DFT results

1. ordered W0.75Mo0.25 (Cmmm, No. 65), neutral interstitial C, cell size N_atoms = 36: GGA-PBE electronic DOS in a window of about ±0.4 eV centered on the Fermi energy 0.550 states/eV per atom
2. GeTe (germanium(II) telluride) (P63/mmc, No. 194): SevenNet-0 (machine-learned potential) volume 27 Å3/atom [experiment: GeTe (Fm-3m): volume = 26.81 Å³/atom (diffraction)]
3. Cd3SSeTe (P3m1, No. 156), neutral missing S atom, 24-atom supercell, elemental reference states: GGA-PBEsol ΔE_f 2.7 eV
4. (11-20)-oriented wurtzite gallium monoarsenide surface (P63mc, No. 186), 6.0 Å thick film: GGA-PBEsol average nearest-neighbor distance 2.432 Å, height difference between the highest and lowest nuclei in the film 4.429 Å, separation of the closest pair of atoms 2.410 Å
5. (010)-oriented Zr6CN5 surface (Cmmm, No. 65), 20.6 Å thick film: MACE-MPA-0 (machine-learned potential) E_surf 1.4 J/m2
6. zinc-blende iron mononitride (F-43m, No. 216): GGA-PBEsol electronic DOS in a window of about ±0.2 eV centered on the Fermi energy 0.643 states/eV per atom, average band velocity magnitude at E_F 3.715 10⁵ m/s
7. NiCo2SiGe (P-6m2, No. 187), +1.5% biaxial strain in the (0001) plane, indexed on the ordered cell: GGA-PBE electronic DOS in a window of about ±0.4 eV centered on the Fermi energy 0.974 states/eV per atom
8. Pt (platinum), (111) facet, 4.6 Å thick film: GGA-PBE electronic DOS in a window of about ±0.2 eV centered on the Fermi energy 2.278 states/eV per atom
9. Ti2P (P31m), Sb substituting for P (site 2 of 2), 1 in 9: LAK (remark: doubtful: it includes the strain energy of another functional's geometry) ΔE_sub 2.3 eV
10. SiGe5N8 (Cc), neutral Ge vacancy (site 3 of 5), 28-atom cell: HSEsol calculated largest energy gap near the Fermi level 1.748 eV, calculated highest occupied to lowest unoccupied eigenvalue gap 1.079 eV, total spin magnetic moment of the cell 4 Bohr magnetons, largest single-site spin moment (m_max) 0.674 Bohr magnetons
11. HgTe (mercury(II) telluride) (P3221, No. 154), (10-10) facet, 9.6 Å thick film: r²SCAN electron affinity (EA) 4.1 eV [experiment: HgTe (F-43m): electron affinity = 5.5 eV]
12. TaSi4C5 (R3m, No. 160), B replacing C (site 5 of 5), with 5% boron: AM05 electronic DOS in a window of about ±0.4 eV centered on the Fermi energy 0.226 states/eV per atom
13. ordered Ta0.75Nb0.25SiC2 (I-4m2, No. 119), neutral missing Ta atom (site 2 of 2), cell size N_atoms = 32: GGA-PBEsol mean outward relaxation of the nearest neighbours around the defect 0.095 Å, maximum host-atom displacement 0.100 Å
14. magnesium aluminum silicide (MgAl3Si8) (R-3m, No. 166): PET-OMat-S (machine-learned potential) volume 18 Å3/atom
15. Ir2P (diiridium phosphide) (Fm-3m, No. 225): GGA-PBE enthalpy of formation -0.4 eV per atom
16. rhenium tungsten sulfide (ReWS4) (Pm, No. 6), 2D slab, layer number N = 1: LDA (remark: doubtful: it includes the strain energy of another functional's geometry) enthalpy of formation -0.7 eV per atom
17. Ag-Cd compound Ag3Cd (P63/mmc, No. 194), neutral missing Ag atom, cell size N_atoms = 24: LDA (remark: doubtful) electronic DOS in a window of about ±0.4 eV centered on the Fermi energy 0.328 states/eV per atom
18. ordered In0.25Ga0.75Se0.5S0.5 (P3m1, No. 156), As replacing Se (site 2 of 2), substituted fraction x = 1/8: LDA (remark: doubtful) total spin magnetic moment of the cell 0.001 Bohr magnetons, largest single-site spin moment (m_max) 0.000 Bohr magnetons
19. H5As3O10 (triarsenic acid) (P-1, No. 2), 2D slab, 2-layer: rev-vdW-DF2 out-of-plane distance between the outermost atoms 11.65 Å, average interlayer spacing 5.449 Å
20. magnesium zinc oxide (Mg2ZnO3) (C2/m, No. 12), (100) facet, 19.2 Å thick film: GGA-PBE E_surf 0.7 J/m2
21. cubic dimagnesium silicide: PET-MAD-S 1.6 (machine-learned potential) bulk modulus 61 GPa [experiment: bulk modulus = 57 GPa]
22. SiC (carborundum) (P-6m2, No. 187): r2SCAN+rVV10 calculated lowest direct band-gap energy E_dir 2.240 eV [experiment: SiC (cubic, F-43m): smallest direct gap = 6.0 eV (300 K)]
23. rock-salt ZrN (Fm-3m), neutral Zr vacancy, 32-atom cell, N-rich: GGA-PBEsol (remark: doubtful) ΔE_f -0.2 eV
24. Ni-Ag-In compound NiAgIn4 (I422, No. 97): SevenNet-0 (machine-learned potential) lowest zone-center optical phonon frequency (negative if imaginary) 29.23 1/cm